DFT results

We ran PBE on trigonal CHfTa (#156) and found that its lowest zone-centre optic mode frequency (negative when imaginary) is 110.5 cm-1.
We ran PBE+D3(BJ) on MgCdPI (P3m1) (-1% biaxial strain in the (0001) plane) and found that its lowest zone-centre optic mode frequency (negative when imaginary) is 31.90 cm-1.
When hexagonal Mn2SeTe (#187) is calculated with MACE-MPA-0 (machine-learned potential), the lowest zone-centre optic mode frequency (negative when imaginary) is 100.9 cm-1.
We ran PBE on cubic Al2PtTi (#225) and found that its lowest zone-centre optic mode frequency (negative when imaginary) is 135.7 cm-1.
When rhombohedral Al2AsSb (#160) ((10-10) plane strained biaxially by +1.6%) is calculated with PBEsol, the lowest zone-centre optic mode frequency (negative when imaginary) is 57.99 cm-1.
When Al0.5Ga0.5N (alloy, P63mc) is measured, the electronic permittivity is 4.4 (film, in the basal plane, infrared ellipsometry). When trigonal AlGaN2 (#156) is calculated with PBEsol, the lowest zone-centre optic mode frequency (negative when imaginary) is 181.4 cm-1, the orientationally averaged electronic relative permittivity εr,∞ is 5.129, the n∞ (orientational average) is 2.265 and the optical anisotropy Δn (ne − no) is 0.040.
When NaCl-type GaN ((001) plane strained biaxially by -3%) is calculated with LDA, the lowest zone-centre optic mode frequency (negative when imaginary) is -156.4 cm-1.
We ran r²SCAN+D3(BJ) on LiHgP (F-43m) (remark: doubtful) and found that its lowest zone-centre optic mode frequency (negative when imaginary) is 158.3 cm-1.
When luzonite-type As4GaIn3 (#215) is calculated with PET-OMAD-S (machine-learned potential), the lowest zone-centre optic mode frequency (negative when imaginary) is 49.15 cm-1.
When a sheet of MoS2 (+1.6% uniaxial strain in its plane, at right angles to a shortest lattice vector, other dimensions held) is calculated with PET-OMAD-S (machine-learned potential), the lowest zone-centre optic mode frequency (negative when imaginary) is 259.7 cm-1.
We ran PET-OMAD-S (machine-learned potential) on W2CrO9 (Cmmm) and found that its lowest zone-centre optic mode frequency (negative when imaginary) is -627.9 cm-1.
We ran PBE+D3(BJ) on trigonal GeSe4Sn (#164) and found that its lowest zone-centre optic mode frequency (negative when imaginary) is 31.56 cm-1.
When rhombohedral Al5As2P3 (#160) is calculated with GFN1-xTB (tight binding), the lowest zone-centre optic mode frequency (negative when imaginary) is 45.97 cm-1.
When rock-salt CHf (ε_[001] = +1.5%, uniaxial) is calculated with AM05 (remark: doubtful: the differences between the cells may be largely numerical noise or rounding), the lowest zone-centre optic mode frequency (negative when imaginary) is 410.7 cm-1.
When tetragonal OSeTh (#129) is calculated with PBEsol, the lowest zone-centre optic mode frequency (negative when imaginary) is 91.17 cm-1.
We ran GFN1-xTB (tight binding) on epsilon-CoSi ((001) plane strained biaxially by +1.2%) and found that its lowest zone-centre optic mode frequency (negative when imaginary) is 159.9 cm-1.